Simulation summary

cubic MoCo₂Al (No. 225), parallel (FM) spin order by DFT-PBEsol -> lattice constant a 5.816 Å, density 8.131 g/cm³, mean distance to the nearest neighbour 2.518 Å
rhombohedral Ru₃Ir₂Ni₂ (No. 166), +1% isotropic strain within the (101̄0) plane by DFT-r2SCAN -> lattice constant a 2.656 Å, lattice constant c 45.01 Å, density 14.46 g/cm³, mean distance to the nearest neighbour 2.609 Å, shortest distance from Ni to its first shell of neighbours 2.598 Å, longest distance from Ni to its first shell of neighbours 2.689 Å
monoclinic In₃GaAs₂Sb₂ (No. 6) by DFT-PBEsol -> lattice constant a 7.600 Å, lattice constant b 4.382 Å, lattice constant c 7.636 Å, density 5.592 g/cm³, mean distance to the nearest neighbour 2.634 Å, β of the conventional cell 109.4 °
Mg2GdAg (I4/mmm), at 4.5 GPa by DFT-PBEsol -> lattice constant a 4.816 Å, lattice constant c 6.844 Å, density 6.564 g/cm³, mean distance to the nearest neighbour 2.954 Å, shortest distance from Gd to its first shell of neighbours 2.954 Å, longest distance from Gd to its first shell of neighbours 2.954 Å
trigonal Fe₃Co₄Sn₂ (No. 164) by DFT-PBEsol -> lattice constant a 4.129 Å, lattice constant c 7.711 Å, density 9.346 g/cm³, mean distance to the nearest neighbour 2.513 Å
orthorhombic InGaS₃ (No. 36), -0.5% uniaxial deformation along [001] by r2SCAN+D3(BJ) -> lattice constant a 3.767 Å, lattice constant b 19.23 Å, lattice constant c 6.123 Å, density 4.205 g/cm³, mean distance to the nearest neighbour 2.325 Å, shortest distance from In to its first shell of neighbours 2.541 Å; vs observed: InGaS3 (Cmc21): a = 3.811, b = 19.06, c = 6.194 Å (on the paper's own axes)
monoclinic TcPdO₄ (No. 14), +3% isotropic strain within the (001) plane by DFT-r2SCAN -> lattice constant a 5.731 Å, lattice constant b 4.681 Å, lattice constant c 5.497 Å, density 6.584 g/cm³, mean distance to the nearest neighbour 1.924 Å, shortest distance from O to its first shell of neighbours 1.897 Å
tetragonal Sr₂Ti₂Sb₂OF₂ (No. 139), +2.25% isotropic strain within the (001) plane by DFT-r2SCAN -> lattice constant a 4.191 Å, lattice constant c 20.56 Å, density 5.229 g/cm³, mean distance to the nearest neighbour 2.448 Å, shortest distance from Sr to its first shell of neighbours 2.495 Å, longest distance from Sr to its first shell of neighbours 2.495 Å; vs observed: unstrained Sr2Ti2Sb2OF2 (I4/mmm): a = 4.109 Å
monoclinic PbCd₃S₄ (No. 6), +0.75% isotropic strain within the (001) plane by DFT-HSE06 -> lattice constant a 7.138 Å, lattice constant b 4.234 Å, lattice constant c 7.361 Å, density 5.033 g/cm³, mean distance to the nearest neighbour 2.579 Å, shortest distance from S to its first shell of neighbours 2.545 Å
triclinic Ta₄Nb₇ (No. 2) by DFT-r2SCAN -> lattice constant a 2.869 Å, lattice constant b 7.189 Å, lattice constant c 9.769 Å, density 11.50 g/cm³, mean distance to the nearest neighbour 2.839 Å, shortest distance from Nb to its first shell of neighbours 2.830 Å
beta-chromic phosphate, ferromagnetic configuration by DFT-PBEsol -> lattice constant a 5.155 Å, lattice constant b 7.782 Å, lattice constant c 6.125 Å, density 3.973 g/cm³, mean distance to the nearest neighbour 1.607 Å; vs observed: CrPO4 (Cmcm): a = 5.165, b = 7.75, c = 6.131 Å (on the paper's own axes)
tetragonal Na₂TlPO₄ (No. 121) by DFT-HSE06 -> lattice constant a 5.618 Å, lattice constant c 7.479 Å, density 4.859 g/cm³, mean distance to the nearest neighbour 1.905 Å